Simulation summary

MACE-MPA-0+D3(BJ) (machine-learned potential) predicts that zirconium nitride bromide (Pmmn) has a volume per atom of 21.1 A^3/atom. In the lab, it shows a volume of 21.37 Å³/atom (diffraction).
DFT-r2SCAN gives AlGaMgO$_{4}$ (aluminum gallium magnesium oxide) (R3m) (at 3 gigapascals) a volume per atom of 10.1 A^3/atom.
PET-MAD-S 1.6 (machine-learned potential) gives intermetallic TiTa (Pmmn) a volume per atom of 17.7 A^3/atom.
DFT-PBEsol gives LaCu$_{2}$AlO$_{4}$ (lanthanum copper aluminum oxide) (C2/m) (at 5 gigapascals) a volume per atom of 13.1 A^3/atom.